Mg3HfPt4 (Pmma, orthorhombic), (110) surface plane by DFT (r2SCAN) -> surface energy σ 1.67 J/m2
SrAl2Si2O8 (C2/c) by DFT (r2SCAN) -> rigidity modulus 32 GPa, E 85 GPa
YSbSe3 (Pnma, orthorhombic) by DD-RSH-CAM with spin-orbit coupling -> calculated smallest vertical gap relative to the band gap E_g, both from DD-RSH-CAM 0.00 eV
HgCd3S4 (Pmn21) by perturbation theory (r2SCAN) -> clamped-ion permittivity ε_∞ used for AMSET transport calculations 6.1
famatinite-type Cu3SbSe4 by r2SCAN, at 300 K with vibrations -> r2SCAN volume at 300 K including vibrational effects 22.88 A^3/atom; vs experiment: volume = 22.59 Å³/atom (diffraction)
Hf4NiAs (I422, tetragonal), (310) surface plane, no spin by DFT (r2SCAN) -> electron work function 3.78 eV
L12 ScGa3, (221) surface plane by DFT (r2SCAN) -> surface energy σ 1.04 J/m2
In2F3 (C2/m, monoclinic) by hybrid DFT (HSE06) -> electron complexity factor (HSE06) 1, HSE06 conduction-band effective mass in the light-mass direction 0.41 m_0, HSE06 electron effective mass along the heaviest direction 0.74 m_0, min[E_CB2(k) − E_CB1(k)] for k near the CBM (HSE06) 2.23 eV, assured Fermi surface complexity factor for electrons from HSE06 1, assured electron density-of-states effective mass (HSE06) 0.57 m_0